Calculated properties

HSE predicts that CaMnF4 [I4/mcm, tetragonal] has a net spin moment of 0.83 μB/atom.
r²SCAN gives Pb2HfRuO6 [P4/mmm, tetragonal] (remark: doubtful) a largest on-site spin moment of 1.117 μB.
MACE-MPA-0 (machine-learned potential) predicts that Pb2TiNbO6 [P4/mmm, tetragonal] (-4.5% strain along [110], no Poisson relaxation) has a strain-induced change in total energy of 23.44 meV atom⁻¹ and a uniaxial stress (+ tensile, − compressive) of -13.36 GPa.
WC gives alpha-Ti [P63/mmc] a mean atomic volume of 16.7 Å³/atom. As measured, it has a volume of 17.66 Å³/atom (diffraction).
GGA-PBEsol predicts that HfTaN2 [P-6m2] (on the lattice of HfMoN2) has a D(E) averaged from about 0.2 eV below to about 0.2 eV above E_F of 0.430 states/eV per atom and a mean carrier speed at the Fermi energy of 3.821 10⁵ m/s.
PET-OMat-S (machine-learned potential) gives SrZnOsO4 [I4mm, tetragonal] a mean atomic volume of 13.4 Å³/atom.
PET-MAD-S 1.6 (machine-learned potential) predicts that a sheet of CuCl has a mean 2D Young's modulus of 16.41 N/m.
PBE+D3(BJ) gives AuGaCl4 [C2/m, monoclinic] (under 1 GPa pressure) a mean atomic volume of 22.1 Å³/atom.
PET-OMat-S (machine-learned potential) gives MgZn4O5 [P3m1, trigonal] (+3% strain applied along the [1-100] axis) a mean atomic volume of 12.5 Å³/atom.
LDA (VWN) predicts that a 2D form of CuInAsCl (remark: doubtful) has a D(E) averaged from about 0.2 eV below to about 0.2 eV above E_F of 0.490 states/eV per atom.
WC gives WSSe [R3m] (+0.75% biaxial strain in the (0001) plane) a calculated minimum direct band gap of 1.709 eV. When WSSe (alloy, P63/mmc) is measured, the optical gap is 1.77 eV (1 layer, micro-photoluminescence peak).
DFT-LDA predicts that body-centered tetragonal Sn [I4/mmm, tetragonal] (+2.4% isotropic strain within the (110) plane) (remark: doubtful) has a strain-induced change in total energy of 5.745 meV atom⁻¹.
optB88-vdW predicts that MoSSe [P63mc, hexagonal] has a formation energy per atom of -0.89 eV/atom.
RPBE predicts that CrMoN2 [P-3m1, trigonal] (remark: doubtful: it includes the strain energy of another functional's geometry) has a formation energy per atom of -0.26 eV/atom.
GGA-PBEsol gives Sr3GaNbO7 [I4mm] (-1% biaxial strain in the (001) plane) a strain-induced change in total energy of 2.281 meV atom⁻¹ and an average in-plane stress (tensile positive) of -2.588 GPa.
GGA-PBE gives CrB-type CaSi [Cmcm] (at 8 GPa) a mean atomic volume of 21.1 Å³/atom. In the lab, CaSi (Cmcm) at ambient pressure shows a volume of 24.22 Å³/atom (diffraction).
GGA-PBEsol gives KO3Br [R3m, rhombohedral] (remark: without LO-TO splitting) a top zone-centre optical mode of 770 1/cm.
MACE-MPA-0 (machine-learned potential) gives PdAuSb [P4/nmm, tetragonal] a softest optical mode frequency at q = 0 (negative if unstable) of -28.84 1/cm.
GGA-PBE predicts that FeNiP6 [C2/m, monoclinic] has a mean atomic volume of 14.6 Å³/atom.
revPBE predicts that KScHf2O6 [Amm2] has a harmonic mean of the directional hole effective masses of 1.853 m0.
PET-MAD-S 1.6+D3(BJ) (machine-learned potential) gives trigonal Te a mean atomic volume of 34.9 Å³/atom. When it is measured, the volume is 33.77 Å³/atom (diffraction).
GGA-PBE gives BaTi2SnS6 [P4/mmm, tetragonal] (under 2 GPa pressure) an a of 4.763 angstrom, a lattice parameter c of 9.450 angstrom, a calculated density of 4.214 g/cm³, a mean nearest-neighbour distance of 2.559 angstrom, a smallest first-neighbour distance of sulfur of 2.337 angstrom and a longest S bond length in the first coordination shell of 2.387 angstrom.
SevenNet-0 (machine-learned potential) predicts that Co4AlSi [P-6m2] has a bulk modulus B of 189 GPa.
r²SCAN gives hcp Pb a D(E) averaged from about 0.2 eV below to about 0.2 eV above E_F of 0.541 states/eV per atom.